cubic vanadium nitride by r²SCAN -> average volume per atom 8.9 A^3/atom [experimental value: volume = 8.82 Å³/atom (293 K, diffraction)]
huntite-type gadolinium iron borate by r²SCAN -> second-order elastic constant C33 212 GPa, second-order elastic constant C44 48.4 GPa, second-order elastic constant C66 71.3 GPa
CaC2-type LuC2 (I4/mmm), on the r2SCAN structure by RPA -> E_f -0.22 eV/atom [experimental value: formation enthalpy = -117 kJ/mol (298 K)]
NaCl-type samarium monosulfide, 4f electrons in the valence by DFT-LDA -> m_spin(Sm) 5.54 Bohr magnetons
zinc-blende indium arsenide by BEEF-vdW (remark: without LO-TO splitting) -> highest phonon wavenumber at q = 0 (without LO–TO splitting) 196 cm⁻¹ [experimental value: highest zone-centre phonon = 218.7 cm⁻¹ (zinc blende, 300 K, micro-Raman backscattering)]
monoclinic AlI₃ (aluminium iodide) (P2₁/c) by rVV10 -> lattice parameter a 9.597 angstrom, unit-cell edge length b 6.004 angstrom, c lattice constant 11.850 angstrom, unit cell parameter beta 107.80 deg
trigonal Zn₂CaP₂ (P3̄m1), on the r2SCAN structure by G0W0 from r2SCAN -> calculated lowest direct bandgap 2.08 eV
USi3 (Pm-3m) by rVV10 -> lattice parameter a 4.059 angstrom [experimental value: a = 4.04 Å (Cu3Au type)]
tetragonal Pb₂CsBr₅ (I4/mcm) by r2SCAN+rVV10, Reuss's bound, as under hydrostatic pressure -> compression modulus 17 GPa [experimental value: bulk modulus = 11.5 GPa (tetragonal layered, high-pressure diffraction)]
γ-CuBr (F-43m) by RPBE -> compression modulus 34 GPa [experimental value: bulk modulus = 36.6 GPa (powder, high-pressure neutron diffraction)]
ThSi (Pnma) by vdW-DF3-opt2 -> E_f -0.70 eV/atom [experimental value: formation enthalpy = -126 kJ/mol, or -0.653 eV/atom (298 K)]
CdSc2S4 (Fd-3m) by vdW-DF3-opt2 -> lattice parameter a 10.724 angstrom [experimental value: a = 10.733 Å (spinel)]
BaPd(IO3)4 (P1), on the r2SCAN structure by r2SCAN0 -> calculated Eg 4.92 eV [experimental value: band gap = 1.97 eV (UV-vis diffuse reflectance)]
orthorhombic chromium monoboride by GGA-PBE -> average volume per atom 8.3 A^3/atom [experimental value: volume = 8.50 Å³/atom (diffraction)]
B20 RuGe (P213) by HSEsol -> average volume per atom 13.8 A^3/atom
monoclinic Pb₂VO₈Se₂Cl (P2₁) by BEEF-vdW -> E_f -1.36 eV/atom
tetragonal Bi₂O₂Se (bismuth oxyselenide) (I4/mmm) by LAK -> average volume per atom 19.7 A^3/atom [experimental value: volume = 18.49 Å³/atom (diffraction)]
cubic TaTl₃S₄ (I4̄3m) by r2SCAN0 -> E_f -0.86 eV/atom
BaV2O5(SeO3) (Pnma), on the r2SCAN structure by B3LYP -> calculated lowest direct bandgap 3.62 eV [experimental value: band gap = 2.13 eV (powder, UV-vis diffuse reflectance)]
stannite copper cadmium tin selenide, on the r2SCAN structure by HISS -> calculated Eg 1.00 eV [experimental value: band gap = 0.96 eV (tetragonal)]
rock-salt lanthanum monotelluride (Fm3̄m) by vdW-DF-cx -> second-order elastic constant C33 164 GPa, second-order elastic constant C44 7.5 GPa, second-order elastic constant C66 7.5 GPa
tetragonal CuB₂O₄ (copper metaborate) (I4̄2d) by HSEsol -> lattice parameter a 11.404 angstrom, c lattice constant 5.583 angstrom [experimental value: a = 11.484, c = 5.62 Å (tetragonal)]
gadolinium aluminate perovskite (Pnma) by HSE06+D3 -> m_spin(Gd) 6.87 Bohr magnetons [experimental value: ordered moment = 6.1 μB (for Gd, below 0.83 of the Néel temperature, neutron diffraction)]
zinc-blende manganese(II) sulfide by optB88-vdW -> lattice parameter a 5.464 angstrom [experimental value: a = 5.611 Å (sphalerite, 298 K, X-ray diffraction)]
tetragonal AuHf₂ (I4/mmm) by PET-MAD (a learned potential that was trained on r2SCAN), at its own relaxed structure and not DFT's -> average volume per atom 20.2 A^3/atom [experimental value: volume = 20.19 Å³/atom (diffraction)]
hexagonal Mo₅Ge₃ (P6₃/mcm) by vdW-DF3-opt2 -> E_f -0.01 eV/atom
cubic Sn₂Ir (Fm3̄m) by r2SCAN+rVV10 -> E_f -0.32 eV/atom
triclinic Nb₂Tl₄S₁₁ (P1̄) by optB88-vdW -> calculated lowest direct bandgap 1.21 eV
half-Heusler NiTiSb by PBE0 -> average volume per atom 17.4 A^3/atom [experimental value: volume = 16.87 Å³/atom (diffraction)]
CsCl-type AlIr by r2SCANh -> E_f -1.15 eV/atom [experimental value: formation enthalpy = -185 kJ/mol (give or take 0.018, by direct synthesis calorimetry)]
monoclinic Bi₃FeMo₂O₁₂ (bismuth iron molybdate) (C2/c) by revPBE (remark: in its own antiferromagnetic order) -> magnetization M 0.00 μB per atom
D023 hafnium trialuminide by GGA-PBEsol -> lattice parameter a 3.966 angstrom, c lattice constant 17.043 angstrom [experimental value: a = 3.988, c = 17.14 Å (powder X-ray diffraction)]